{"formula": "alpha-cristobalite SiO2", "sg": "P41212, tetragonal", "xc": "DFT (r2SCAN)", "energy of the self-trapped hole level above the valence band maximum [eV]": 1.87, "EST (hole) [eV]": 0.60, "O-centered hole polaron level depth [eV]": 1.87}
{"formula": "Tl3Eu", "sg": "P63/mmc, hexagonal", "xc": "r2SCAN+rVV10", "formation energy from the elements [eV per atom]": -0.36}
{"formula": "Ta2Hf3Ge3", "sg": "P63/mcm, hexagonal", "case": "(10-11) surface plane", "xc": "DFT (r2SCAN)", "E_surf [J/m2]": 2.18}
{"formula": "CaCu2O3", "sg": "Pmmn", "xc": "r2SCAN+rVV10", "maximum local magnetic moment [μ_B]": 0.51, "μ0M [T]": 0.00, "magnetic energy difference ΔE = E_other − EFM (lowest-energy other order) [meV per magnetic atom]": -102, "lab value": "ordered moment 0.2 μB (orthorhombic pseudo-ladder, single crystal, for Cu, neutron diffraction)"}
{"formula": "Sn4NiSr", "sg": "Cmcm, orthorhombic", "xc": "DFT (r2SCAN)", "total magnetic moment per atom [Bohr magnetons per atom]": 0.00}
{"formula": "scheelite-type MoSrO4", "sg": "I41/a, tetragonal", "case": "gap: G0W0", "xc": "the Bethe-Salpeter equation (on r2SCAN's bands, from G0W0's gap)", "calculated energy of the lowest optically active exciton (with Eg from G0W0) [eV]": 4.71}
{"formula": "MgSr2BaSi2O8", "sg": "P-3m1, trigonal", "xc": "DFT (r2SCAN)", "formation energy from the elements [eV per atom]": -3.27}
{"formula": "marcasite FeTe2", "case": "Fe-site Pt", "xc": "a hydrogen-like model (on r2SCAN's band mass)", "remark": "a hydrogen-like estimate", "depth of the donor charge transition level from the CBM [eV]": 0.01, "depth of the defect's deepest level from the nearer band edge [eV]": 0.06}
{"formula": "ZnPt5Mn2", "sg": "Pbam, orthorhombic", "xc": "DFT (r2SCAN)", "maximum local magnetic moment [μ_B]": 4.05, "μ0M [T]": 0.88, "spin polarization ratio at the Fermi energy (absolute value) [%]": 19, "magnetic energy difference ΔE = E_other − EFM (lowest-energy other order) [meV per magnetic atom]": 15}
{"formula": "defect chalcopyrite In2ZnTe4", "case": "neutral missing Zn atom", "xc": "DFT (r2SCAN)", "change in net magnetic moment per vacancy [μ_B]": 0.00}
{"formula": "Mg24GaAl15N32", "sg": "P1", "xc": "r2SCANh", "formation energy from the elements [eV per atom]": -1.12}
{"formula": "stibioclaudetite (SbAsO3)", "sg": "P21/c", "xc": "r2SCAN+rVV10", "total magnetic moment per atom [Bohr magnetons per atom]": 0.00}